Calculated properties

As measured, CrTaO4 (alloy, P42/mnm) has a bulk modulus of 181 GPa. With r²SCAN, we obtain for CrTaO4 (P2/c) a bulk modulus B_0 of 225 GPa. With r2SCAN+U, we obtain for MnCrI4 (No. 13) an average volume per atom of 35.9 A^3/atom. With GGA-PBE, we obtain for YRhP (No. 194) a crystallographic density D_x of 6.59 g/cc, a decomposition energy ΔE_d (compound minus competing phases) of 29 meV atom⁻¹, an E_coh of 5.72 eV per atom and an electronic DOS g(E_F) of 0.64 per eV per atom. Calculations on PtI3 (C2/c) with r2SCAN+rVV10 yield an average volume per atom of 33.2 A^3/atom. With GGA-PBE, we obtain for MnV2N3 (No. 166) a magnetization M of 0.28 μB/atom. Calculations on Cd2SnBi2 (P-3m1) with r²SCAN yield a ΔE_f of 0.07 eV per atom. With GGA-PBE, we obtain for Hf2O2SeS (P21) a ΔE_f of -2.42 eV per atom. With r²SCAN, we obtain for Mn4CuGe3O (No. 182) a maximum local magnetic moment of 3.67 Bohr magnetons, a saturation magnetization of 0.80 T, a magnitude of the spin polarisation P at the Fermi energy of 4 % and an energy by which FM order is favored over the best competing order of -40.4 meV per magnetic atom. Calculations on Na2AuBi (No. 67) with r2SCAN+rVV10 yield a bulk modulus B_0 of 25 GPa. Calculations on Lu2Cr4Al3C3 (No. 12) with r²SCAN yield an average volume per atom of 13.2 A^3/atom. Calculations on cadmium metaborate (No. 29) with r2SCANh yield a ΔE_f of -2.24 eV per atom. With r2SCAN+rVV10, we obtain for ScTi6Cl16 (No. 164) (remark: the magnetic order is undecided) a magnetization M of 0.04 μB/atom. With r2SCAN+rVV10, we obtain for CsTcCl6 (No. 15) (remark: the magnetic order is undecided) a magnetization M of 0.25 μB/atom. Calculations on actinium oxyiodide (No. 62) with GGA-PBE yield a crystallographic density D_x of 6.65 g/cc, a decomposition energy ΔE_d (compound minus competing phases) of 161 meV atom⁻¹ and an E_coh of 5.32 eV per atom. Calculations on BaMnO2 (No. 64) with r2SCAN+U yield a maximum local magnetic moment of 3.83 Bohr magnetons, a saturation magnetization of 0.00 T and an energy by which FM order is favored over the best competing order of -183 meV per magnetic atom. Experimentally, Sb2Te3 (rhombohedral, R-3m) has a formation enthalpy of -56.5 kJ/mol, or -0.117 eV/atom (298 K). Calculations on antimony telluride (No. 220) with r2SCAN+rVV10 yield a ΔE_f of 0.04 eV per atom. With r²SCAN, we obtain for CoFeVO4 (No. 74) a crystallographic density D_x of 5.26 g/cc and an E_coh of 5.54 eV per atom. Calculations on Sc2P (No. 166) with r²SCAN yield a magnetization M of 0.00 μB/atom. Calculations on Nb9Ni4Ge (No. 140) with r²SCAN yield a crystallographic density D_x of 8.73 g/cc, a decomposition energy ΔE_d (compound minus competing phases) of 20 meV atom⁻¹, an E_coh of 5.97 eV per atom and an electronic DOS g(E_F) of 0.93 per eV per atom. Calculations on Rb2LuYO4 (No. 51) with HSE yield a calculated direct band gap of 5.27 eV. Calculations on Tl5S2Cl (No. 140) with r2SCAN+rVV10 yield an average volume per atom of 27.7 A^3/atom. Calculations on ZrFeH4 (Cmc21) with r²SCAN yield a ΔE_f of -0.28 eV per atom. Calculations on BaB2S2O10 (No. 154) with r²SCAN yield a magnetization M of 0.00 μB/atom. With a study of an altermagnet's splitting in HSE06 (with r2SCAN+U's k-mesh correction), we obtain for ScWO3 (No. 161) a HSE06 mean altermagnetic band splitting of 0.025 eV.